sphalerite-type CdSe / DFT (PBEsol) / lattice constant a: 6.090 Å / density: 5.628 g/cm³ / mean distance to the nearest neighbour: 2.637 Å / shortest distance from Cd to its first shell of neighbours: 2.637 Å / longest distance from Cd to its first shell of neighbours: 2.637 Å; vs observed: a = 6.077 Å (zinc blende, perpendicular to surface, X-ray diffraction), density = 5.74 g/cm³ (zincblende, 300 K)
α-Zr2N2S, +1.5% isotropic strain within the (0001) plane / DFT (PBEsol) / lattice constant a: 3.646 Å / lattice constant c: 6.293 Å / density: 5.560 g/cm³ / mean distance to the nearest neighbour: 2.274 Å / shortest distance from S to its first shell of neighbours: 2.811 Å / longest distance from S to its first shell of neighbours: 3.111 Å; vs observed: unstrained Zr2N2S (P-3m1): a = 3.605, c = 6.412 Å (diffraction)
CsCl-type ScAu / DFT (r2SCAN) / lattice constant a: 3.387 Å / density: 10.34 g/cm³ / mean distance to the nearest neighbour: 2.933 Å / mean distance from Au to its 8 nearest neighbours: 2.933 Å; vs observed: a = 3.369 Å (experimental lattice constant quoted from earlier work)
Os (space group P63/mmc) / DFT (PBEsol) / lattice constant a: 2.730 Å / lattice constant c: 4.311 Å / density: 22.71 g/cm³ / mean distance to the nearest neighbour: 2.670 Å; vs observed: a = 2.73, c = 4.31 Å, density = 22.61 g/cm³ (cph, 293 K)
delafossite ScCuO2 (space group R-3m), +2% isotropic strain within the (10-10) plane / DFT (PBEsol) / lattice constant a: 3.185 Å / lattice constant c: 17.32 Å / density: 4.520 g/cm³ / mean distance to the nearest neighbour: 1.911 Å / shortest distance from Cu to its first shell of neighbours: 1.845 Å / longest distance from Cu to its first shell of neighbours: 1.845 Å; vs observed: unstrained ScCuO2 (R-3m): a = 3.216, c = 17.089 Å (diffraction)
RhO2 (space group P42/mnm) / DFT (PBEsol) / lattice constant a: 4.466 Å / lattice constant c: 3.079 Å / density: 7.295 g/cm³ / mean distance to the nearest neighbour: 1.939 Å / shortest distance from Rh to its first shell of neighbours: 1.939 Å / longest distance from Rh to its first shell of neighbours: 1.964 Å; vs observed: a = 4.486, c = 3.088 Å (powder), density = 7.2 g/cm³
fcc Ca (space group Fm-3m), P = 3 GPa / DFT (PBEsol) / lattice constant a: 5.210 Å / density: 1.882 g/cm³ / mean distance to the nearest neighbour: 3.684 Å / shortest distance from Ca to its first shell of neighbours: 3.684 Å / longest distance from Ca to its first shell of neighbours: 3.684 Å / change in volume: -12.91 %; vs observed: Ca (ccp, Fm-3m) at ambient pressure: a = 5.588 Å (298 K, average of several determinations); Ca (fc cubic, Fm-3m) at ambient pressure: density = 1.55 g/cm³ (293 K)
anti-NiAs-type NbN / DFT (PBEsol) / lattice constant a: 2.958 Å / lattice constant c: 5.510 Å / density: 8.505 g/cm³ / mean distance to the nearest neighbour: 2.194 Å / shortest distance from N to its first shell of neighbours: 2.194 Å / longest distance from N to its first shell of neighbours: 2.194 Å; vs observed: a = 2.968, c = 5.549 Å (δ', anti-NiAs type, 298 K); NbN (hexagonal): density = 8.4 g/cm³
wurtzite AlN (space group P63mc) / DFT (PBEsol) / lattice constant a: 3.114 Å / lattice constant c: 4.984 Å / density: 3.253 g/cm³ / mean distance to the nearest neighbour: 1.891 Å / mean distance from N to its 4 nearest neighbours: 1.894 Å; vs observed: a = 3.11, c = 4.982 Å (fully relaxed), density = 3.26 g/cm³ (point group 6mm)
antifluorite K2Te / DFT (PBEsol) / lattice constant a: 8.079 Å / density: 2.592 g/cm³ / mean distance to the nearest neighbour: 3.498 Å / shortest distance from Te to its first shell of neighbours: 3.498 Å / longest distance from Te to its first shell of neighbours: 3.498 Å; vs observed: a = 8.17 Å (cF12), density = 2.52 g/cm³ (fluorite, pycnometric)
wurtzite InN, P = 10 GPa / DFT (PBEsol) / lattice constant a: 3.460 Å / lattice constant c: 5.576 Å / density: 7.402 g/cm³ / mean distance to the nearest neighbour: 2.107 Å / shortest distance from In to its first shell of neighbours: 2.107 Å / longest distance from In to its first shell of neighbours: 2.116 Å; vs observed: InN (P63mc) at ambient pressure: a = 3.533, c = 5.693 Å (300 K); InN (hexagonal, P63mc) at ambient pressure: density = 6.88 g/cm³ (298 K)
rutile ZnF2 (space group P42/mnm) / DFT (PBEsol) / lattice constant a: 4.711 Å / lattice constant c: 3.132 Å / density: 4.939 g/cm³ / mean distance to the nearest neighbour: 2.023 Å / shortest distance from F to its first shell of neighbours: 2.023 Å / longest distance from F to its first shell of neighbours: 2.041 Å; vs observed: a = 4.705, c = 3.134 Å (diffraction), density = 4.9 g/cm³ (tetragonal)